First-principles data

crystal & symmetry & system & functional & V/N [Å^3/atom] & experiment \\
\hline
CdK$_{2}$Cl$_{2}$Br$_{2}$ & No. 139 & - & hybrid DFT (HSE06) & 32.4 & - \\
Ta4W5 & P-3m1 & - & EAM (force field) & 16.7 & - \\
Ta$_{2}$CaSr$_{3}$O$_{9}$ & No. 164 & - & MACE-MPA-0+D3(BJ) (machine-learned potential) & 14.2 & - \\
Cs$_{2}$Ti$_{2}$O$_{5}$ (cesium dititanate) & No. 12 & - & r2SCAN+D3(BJ) & 17.7 & - \\
CaO$_{2}$ (calcium peroxide) & No. 15 & - & DFT-PBEsol & 12.5 & - \\
BiIn$_{2}$LaTe$_{4}$ & No. 10 & (001) plane strained biaxially by +3.6% & DFT (r2SCAN) & 36.9 & - \\
Al$_{2}$GaLuO$_{6}$ & No. 160 & - & MACE-MPA-0 (machine-learned potential) & 10.7 & - \\
SnPb$_{2}$BaTe$_{4}$ & No. 123 & - & mBEEF & 36.7 & - \\
La$_{2}$Cs$_{2}$SSe$_{3}$ & No. 156 & - & rMS-RPBEl & 36.7 & - \\
SnHgPb$_{2}$Te$_{4}$ & No. 99 & - & vdW-DF3-opt2 & 32.3 & - \\
GaInNAs & No. 31 & - & DFT (r2SCAN) & 18.7 & - \\
GaZn$_{2}$Au$_{6}$Hf$_{3}$ & No. 71 & - & MACE-MPA-0 (machine-learned potential) & 18.0 & - \\
cubic boron arsenide & No. 216 & [001] axis strained uniaxially by +3% & GFN1-xTB (tight binding) & 13.3 & unstrained BAs (F-43m): volume 13.63 Å³/atom (diffraction) \\
Au$_{2}$Ge$_{2}$BiSb & No. 6 & [001] axis strained uniaxially by -1% & DFT-PBEsol & 22.2 & - \\
ordered ZnS$_{0.5}$Se$_{0.5}$ & No. 115 & - & Stillinger-Weber (force field) & 21.3 & - \\
HgTlInSnBr4 & Cm & - & hybrid DFT (HSE06) & 35.3 & - \\
Mg$_{3}$BeS$_{2}$Te$_{2}$ & No. 160 & - & PET-OMat-S (machine-learned potential) & 25.7 & - \\
ordered Mg$_{0.5}$Zn$_{0.5}$O & No. 122 & - & DFT (LDA) & 11.6 & - \\
CuAgSc$_{2}$ & No. 63 & - & r2SCAN+D3(BJ)-ATM & 18.2 & - \\
CdSb$_{2}$ & No. 98 & - & TM & 30.5 & - \\
ordered K$_{0.5}$Na$_{1.5}$S & No. 115 & - & DFT (r2SCAN) & 25.8 & - \\
CdBeSe2 & Cm & - & DFT-PBEsol & 21.9 & - \\
WRb$_{3}$O$_{3}$F$_{3}$ & No. 146 & - & PET-OMat-S (machine-learned potential) & 20.1 & - \\
Sb2Ga2S5Se & C2 & - & DFT-PBEsol & 24.4 & - \\